DFT results

- TiMnPt in P4/nmm, #129: DFT (r2SCAN) largest atomic moment 3.90 μB, magnetisation 0.00 T, size of the spin polarisation at Fermi level 0.0 %, lead of parallel spins over the best other order -308.9 meV per magnetic atom
- CuMnO₂ in P4₂/mmc, #131: r2SCAN+U volume 12 Å³ per atom [experiment: CuMnO2 (C2/m): volume 11.38 Å³/atom (diffraction)]
- NaInTeSe in P6₃/mmc, #194: DFT (r2SCAN) calculated band gap 0.4 eV
- LiCrHfO4 in Imma: DFT (r2SCAN) volume 11 Å³ per atom
- Co₃Pd in P6₃/mmc, #194: DFT (r2SCAN) largest atomic moment 2.05 μB, magnetisation 1.46 T, size of the spin polarisation at Fermi level 38 %, lead of parallel spins over the best other order 95 meV per magnetic atom
- Sb₂O₂(SO₄) in P2₁2₁2, #18: DFT-PBE density 3.93 g/cm³, energy above competing phases -2 meV/atom, cohesive energy 4.33 eV/atom [experiment: Sb2O2(SO4) (phase not stated): density 4.89 g/cm³ (listed as specific gravity)]
- HfO₂ in R3̄, #148: hybrid DFT (HSE06) calculated least direct gap 6.22 eV [experiment: HfO2 (monoclinic, P21/c): smallest direct gap 5.61 eV (powder, 300 K, diffuse reflectance)]
- Cu7S8 in R-3m, temperature: 800: PET-MAD, by classical dynamics at 300 K linear thermal expansion at 300 K in dynamics under a universal potential 11.7 10⁻⁶/K